First-principles data

Task: estimate the r2SCAN result for MoCo2Al3 (P4/mmm).
Answer: compression modulus 190 GPa

Q: What does MACE-MPA-0 (machine-learned potential) give for ZFO (ZnFe$_2$O$_4$) (I4$_1$/amd, #141) (remark: doubtful)?
A: The modulus of rigidity (Hill average) is 67.63 GPa, the Young's modulus (Voigt–Reuss–Hill average) is 177.1 GPa, the Poisson's ratio (Voigt–Reuss–Hill average) is 0.309, the longitudinal wave velocity of the polycrystalline aggregate is 6.976 km s⁻¹, the polycrystalline transverse sound velocity is 3.665 km s⁻¹ and the Debye temperature derived from elastic moduli is 542.8 K.
Experimentally, ZnFe2O4 (Fd-3m) has a shear modulus of 62.5 GPa (single crystal, Hill average of ultrasonic elastic constants of Watanabe et al.), a longitudinal speed of sound of 7.276 km/s (Hill average of ultrasonic elastic constants of Li et al.), a transverse speed of sound of 3.743 km/s (Hill average of ultrasonic elastic constants of Li et al.) and a Debye temperature of 565.6 K (from elastic constants, from ultrasonic elastic constants of Li et al.).